DFT results

DFT-PBE gives trigonal ZnSnN$_{2}$ [P3m1, #156] a volume of 14.0 Å³/atom. MACE-MPA-0 (machine-learned potential) predicts that PtIrSi [F-43m] has a lowest optical phonon at the zone centre (negative if imaginary) of 159.7 cm⁻¹. PET-OMat-S+D3(BJ) (machine-learned potential) predicts that monoclinic BiSbSe$_{3}$ [Cm, #8] has a volume of 27.4 Å³/atom. DFT-PBEsol predicts that monoclinic Mg$_{2}$GeSiO$_{6}$ [Cc, #9] (under +3% shear between [100] and [010]) (remark: doubtful) has a hole mass (harmonic mean over directions) of 3.723 m_e. DFT-r2SCAN gives Li2GeO3 [Cmc21] (+1% biaxial strain in the (010) plane) a mean electron effective mass of 0.53 m_e. PET-OMat-S (machine-learned potential) gives TaNb3O8 [Pmmm] a volume of 12.2 Å³/atom. DFT-PBE predicts that half-Heusler ScPtSb [F-43m] has a mean electron effective mass of 1.15 m_e. SevenNet-l3i5 (machine-learned potential) gives trigonal SnSiC$_{2}$ [P3m1, #156] (P3m1 atomic arrangement with 38% mixed pairs) a volume of 13.2 Å³/atom. PBE+D3(BJ) gives hexagonal TaMoS$_{4}$ [P$\bar{6}$m2, #187] (-1.2% equibiaxial strain in (0001)) a strain normal to the (0001) plane of 0.300 %. DFT (LDA) gives orthorhombic Hg$_{2}$ZnTe$_{3}$ [Imm2, #44] a volume of 31.0 Å³/atom. DFT-PBEsol predicts that monoclinic GeSiN$_{2}$O [Cc, #9] (biaxially strained by +3% in the (010) plane, cell otherwise fixed) has a mean electron effective mass of 0.41 m_e. PET-MAD-S 1.6 (machine-learned potential) predicts that orthorhombic CuGaSeTe [I2$_{1}$2$_{1}$2$_{1}$, #24] (remark: without LO-TO splitting) has a highest zone-center phonon frequency of 218 cm-1. vdW-DF-cx gives orthorhombic KTlAl$_{2}$H$_{8}$ [Cmmm, #65] a lowest optical phonon at the zone centre (negative if imaginary) of 27.29 cm⁻¹. DFT-PBE predicts that hexagonal Ba$_{2}$H$_{3}$NO$_{6}$ [P$\bar{6}$2m, #189] (remark: without LO-TO splitting) has a highest zone-center phonon frequency of 3693 cm-1. DFT-r2SCAN predicts that monoclinic ZrPtS$_{4}$ [P2/m, #10] (+3% strain applied along the [001] axis) has a computed band gap of 0.78 eV. DFT-PBEsol predicts that tetragonal Fe$_{4}$Pt$_{5}$Ni$_{7}$ [P$\bar{4}$m2, #115] has a density of states within about 0.4 eV of the Fermi level of 0.901 states/eV per atom, a spin polarisation near the Fermi level of -51.54 % and a largest spin moment on one atom of 3.027 μB. DFT-r2SCAN gives trigonal Al$_{2}$NP [P3m1, #156] (-2% equibiaxial strain in (11$\bar{2}$0)) a computed band gap of 0.00 eV. DFT-PBEsol gives h-BN (biaxially strained by -4.5% in the (0001) plane, cell otherwise fixed) a computed band gap of 3.87 eV. When unstrained BN (hexagonal, P63/mmc) is measured, the band gap is 6.5 eV (approximate value). DFT-PBEsol predicts that Fe2CoMn [P4/mmm] (remark: without LO-TO splitting) has a highest zone-center phonon frequency of 231 cm-1. DFT-PBEsol gives a 2D form of CdSe (remark: without LO-TO splitting) a highest zone-center phonon frequency of 160 cm-1. rigid-ion Morse (force field) predicts that rhombohedral MgZnO$_{2}$ [R$\bar{3}$m, #166] (+0.75% equibiaxial strain in (0001)) (remark: without LO-TO splitting) has a highest zone-center phonon frequency of 699 cm-1. DFT (LDA) predicts that HfZr3O8 [C2/m] (at 8 GPa) has a mean electron effective mass of 0.71 m_e. DFT-PBEsol gives monoclinic NaLiW$_{2}$O$_{4}$ [C2/m, #12] (remark: doubtful) a density of states within about 0.2 eV of the Fermi level of 0.112 states/eV per atom. DFT-PBE gives orthorhombic CaZn$_{3}$O$_{4}$ [Amm2, #38] a computed band gap of 1.24 eV. DFT-PBEsol predicts that trigonal Co$_{3}$Pd [P$\bar{3}$m1, #164] (+1.5% strain applied along the [0001] axis) has a volume of 11.7 Å³/atom. optB88-vdW gives rhombohedral LuAgF$_{4}$ [R$\bar{3}$m, #166] (remark: doubtful) a hole mass (harmonic mean over directions) of 4.275 m_e. DFT-PBE gives tetragonal Sr$_{2}$ZrTiO$_{6}$ [I4/m, #87] a computed smallest direct gap of 2.645 eV. DFT-r2SCAN predicts that Au2CuSn3 [Cm] (-3% biaxial strain in the (010) plane) (remark: doubtful) has an energy relative to the unstrained cell of 16.14 meV/atom. DFT-PBEsol predicts that hexagonal NbTiN$_{2}$ [P$\bar{6}$m2, #187] (keeping the HfTiN$_{2}$ lattice) has a density of states within about 0.2 eV of the Fermi level of 0.536 states/eV per atom, a mean Fermi velocity of 3.631 10⁵ m/s, a Drude plasma energy (mean over directions) of 4.585 eV, a Drude plasma energy (in the basal plane) of 3.512 eV, a Drude plasma energy (along c) of 6.197 eV and a resistivity times mean free path, ρλ (mean over directions) of 9.177 10⁻¹⁶ Ω m². Experimentally, Ti0.5Nb0.5N (alloy, Fm-3m) has a plasma energy of 8.67 eV (film, ellipsometry). PET-OMat-S+D3(BJ) (machine-learned potential) gives tetragonal WV$_{2}$MoO$_{10}$ [P$\bar{4}$, #81] a bulk modulus of 22 GPa. revPBE gives tetragonal TaNbC$_{2}$ [P4/mmm, #123] a formation energy of -0.64 eV/atom. DFT-PBE gives tetragonal PbWO$_{5}$ [I4mm, #107] (remark: doubtful) a hole mass (harmonic mean over directions) of 1.704 m_e.